Transverse speed of sound: calculated and measured

chalcopyrite AgInSe2. Calculations give 1.572 km/s with PBEsol, 1.6 km/s with PBE, 1.536 km/s with PET-OMAD-S (machine-learned potential), 1.543 km/s with SOGGA, 1.492 km/s with r2SCAN+D3(BJ), 1.555 km/s with r2SCAN, 1.531 km/s with LDA and 1.459 km/s with r2SCAN+rVV10. In the lab it is 1.51 km/s (by ultrasonic resonance interference, on a polycrystal) and 1.515 km/s (tetragonal chalcopyrite, ceramic, ultrasonic resonance interference).

coesite (SiO2) (C2/c). Calculations give 4.64 km/s with r2SCAN. Measurements give 4.6 km/s (coesite, 298 K) and 4.59 km/s (Voigt-Reuss-Hill average of measured elastic constants).

cubic perovskite BaSnO3. Calculations give 3.595 km/s with PBE, 3.676 km/s with PBEsol, 3.765 km/s with HSE06, 3.52 km/s with revPBE, 3.62 km/s with revPBE+D3, 3.79 km/s with r2SCAN, 3.759 km/s with LDA and 3.61 km/s with rVV10. Experiment gives 3333 m/s, or 3.333 km/s (cubic perovskite).

C15 ZrMo2 (Fd-3m). Calculations give 3.218 km/s with EAM (force field), 2.694 km/s with MACE-MPA-0 (machine-learned potential), 2.647 km/s with r2SCAN, 2.611 km/s with PBEsol, 2.55 km/s with PET-OMat-S (machine-learned potential) and 2.112 km/s with PET-OMAD-S (machine-learned potential). Experiment gives 2762 m/s, or 2.762 km/s (C15 Laves, polycrystal, 0.7% porosity, sample contains 5% Mo, pulse-echo ultrasound) and 2.76 km/s (on a polycrystal).

hcp Sc (P63/mmc). Calculations give 3.058 km/s with r2SCAN, 3.25 km/s with optB88-vdW, 3.28 km/s with vdW-DF3-opt2, 3.237 km/s with PBE, 3.2 km/s with vdW-DF2, 3.53 km/s with r2SCAN+D4, 3.301 km/s with PBEsol and 3.14 km/s with BEEF-vdW. Measurements give 3.07 km/s (polycrystal, transducer transit time).

orthorhombic Np. Calculations give 2.24 km/s with r2SCAN, 1.247 km/s with CHGNet 0.3.0 (machine-learned potential) and 2.38 km/s with PBEsol. In the lab it is 2 km/s (polycrystal, 298 K, Ultrasonic pulse overlap).

312 MAX phase Ti3GeC2. Calculations give 5.04 km/s with r2SCAN. In the lab it is 5.063 km/s (polycrystal, 96% dense, ultrasonic pulse-echo) and 5.06 km/s (at room temperature, by ultrasonic pulse echo, on a polycrystal).

B1 RbCl. Calculations give 1.78 km/s with vdW-DF2, 1.734 km/s with r2SCAN, 1.694 km/s with PBE, 1.63 km/s with RPBE, 1.68 km/s with AM05, 1.74 km/s with rev-vdW-DF2, 1.712 km/s with PBEsol and 1.779 km/s with LDA. Experiment gives 1.65 km/s (298 K), 1.653 km/s (rock salt, 300 K, Hill average of single-crystal elastic constants, ultrasonic pulse), 1.643 km/s (rock salt, 295 K, Hill average from single-crystal stiffnesses, ultrasonic pulse) and 1.657 km/s (NaCl structure, polycrystal, derived from elastic constants and density, VRH average).

ferrosilite (FeSiO3) (Pbca). Calculations give 3.69 km/s with r2SCAN+U. Experiment gives 3.72 km/s (orthoferrosilite, 298 K, Voigt-Reuss-Hill average) and 3.605 km/s (295 K, Voigt-Reuss-Hill average of measured elastic constants).

brucite (Mg(OH)2). Calculations give 4.3 km/s with r2SCAN+rVV10. In the lab it is 3.749 km/s (Brillouin elastic constants) and 3.876 km/s (Brillouin elastic constants).

rhombohedral B4C (R-3m). Calculations give 8.71 km/s with r2SCAN, 8.51 km/s with optB88-vdW, 8.75 km/s with SCAN, 8.7 km/s with r2SCAN+D3, 8.39 km/s with rev-vdW-DF2, 8.29 km/s with PBEsol, 8.44 km/s with PBE and 8.32 km/s with LDA. In the lab it is 8.84 km/s (ceramic, 298 K, ultrasonic), 8.7 km/s (ceramic), 8540 m/s, or 8.54 km/s (300 K) and 8.87 km/s (ceramic, ultrasonic).

SrCuSb (P63/mmc). Calculations give 2.469 km/s with PBEsol, 2.55 km/s with r2SCAN, 2.345 km/s with PET-OMat-S (machine-learned potential) and 2.6 km/s with r2SCAN+rVV10. In the lab it is 2.5 km/s (polycrystal, 295 K, ultrasonic pulse).